DFT results

According to GLLB-SC, a sheet of GeBi2Te4 has a mean electron effective mass of 0.12 electron masses.

At the GGA-PBEsol level, the chromium molybdenum oxide Cr3MoO12 (Pmm2) shows a formation energy of -1.61 eV per atom.

According to rigid-ion Morse (force field), TiSi2O6 (C2) has a volume of 14.4 Å³ per atom.

At the HSE06 level, Zn2PCl (P3m1) (under biaxial strain of +1.5% in the (0001) plane, other dimensions fixed) shows a computed band gap of 0.50 eV.

According to GGA-PBEsol, arsenic monoselenide (Fm-3m) has a formation energy of 0.06 eV per atom. In experiments on As4Se4 (monoclinic, P21/c), the formation enthalpy is -154 kJ/mol (298.15 K).

At the GGA-PBEsol level, the ruthenium cobalt nickel silicide RuCoNiSi6 (P3m1) (+4.5% [0001]/[1-100] shear strain) shows a mean distance to the nearest neighbour of 2.309 Å, a shortest distance from Co to its first shell of neighbours of 2.262 Å and a longest distance from Co to its first shell of neighbours of 2.357 Å.

According to AM05, FeTaO2Se2 (P2/m) has a net magnetic moment of 0.00 μB per atom.

At the PET-OMat-S+D3(BJ) (machine-learned potential) level, ordered InSe0.5S0.5 (C2/m) shows an energy relative to the Pm order of 2.983 meV/atom.

At the MACE-MPA-0 (machine-learned potential) level, intermetallic LuYCu6 (R-3m) shows an elastic constant C44 of 29.26 GPa, a Poisson's ratio (Hill average) of 0.339, a longitudinal speed of sound in a polycrystal of 3.857 km/s, a transverse speed of sound in a polycrystal of 1.902 km/s and an elastic Debye temperature of 247.4 K.

According to GGA-PBEsol, Be2ZnH6 (C222) has a volume of 9.7 Å³ per atom.

At the PET-OMAD-S (machine-learned potential) level, intermetallic Nb3Mo3PtAl (R3) (-1% axial strain in the [0001] direction) shows a volume of 15.9 Å³ per atom.

According to HSE06, a nanosheet of ordered W0.5Mo0.5Te2 has an electron affinity of 3.62 eV.

At the PET-OMat-S (machine-learned potential) level, ordered ZnSe0.5Te0.5 (P3m1) (remark: without LO-TO splitting) shows a highest zone-center phonon frequency of 196 cm⁻¹.

At the PET-MAD-S 1.6 (machine-learned potential) level, the sodium silver fluoride NaAgF2 (P4/mmm) (remark: without LO-TO splitting) shows a highest zone-center phonon frequency of 289 cm⁻¹.

According to GGA-PBE, zinc arsenide (Ia-3) ((001)-plane biaxial strain: -2%) has a volume of 20.8 Å³ per atom. In the lab, unstrained Zn3As2 (Pn-3m) shows a volume of 19.61 Å³/atom (diffraction).

According to GGA-PBEsol, wurtzite mercury telluride (initial space group Cmc21) has a volume of 34.6 Å³ per atom. Measurements on HgTe (F-43m) find a volume of 34.01 Å³/atom (diffraction).

According to LDA+SOC, Li2ZrTeO6 (R3) (-1.6% biaxial strain in the (0001) plane) has a computed band gap of 3.22 eV. In the lab, unstrained Li2ZrTeO6 (R3) shows a band gap of 4.06 eV.

At the GGA-PBE level, NaAgTa2O6 (R3) shows a mean electron effective mass of 0.47 electron masses.

According to GGA-PBE, ScYSi2O7 (C2/m) (C2 ordering, 67% unlike pairs) has a volume of 12.5 Å³ per atom.

At the MS2 level, a nanosheet of PtZrS2Se2 (+3% uniaxial strain along the shortest lattice vector) shows a mean electron effective mass of 0.42 electron masses.

At the PET-OMAD-S (machine-learned potential) level, aluminum phosphate (I-4) shows a bulk modulus of 19 GPa. In the lab, AlPO4 (α-quartz type, P3121) shows a bulk modulus of 29.3 GPa (298 K, adiabatic, Hill average from single-crystal constants, ultrasonic pulse).

According to TPSS, gamma′-Fe4C (Pm-3m) has a density of states within about 0.2 eV of the Fermi level of 1.103 states/eV per atom, a spin polarisation near the Fermi level of -62.34 % and a largest spin moment on one atom of 3.056 μB.

At the LDA level, VZrS2Se2 (P-3m1) (+3% biaxial strain in the (0001) plane) shows a density of states within about 0.2 eV of the Fermi level of 0.537 states/eV per atom, a spin polarisation near the Fermi level of 75.97 % and a largest spin moment on one atom of 1.167 μB.

According to GGA-PBE, CaBe2Ge2-type Ni2PrAs2 has a volume of 17.0 Å³ per atom.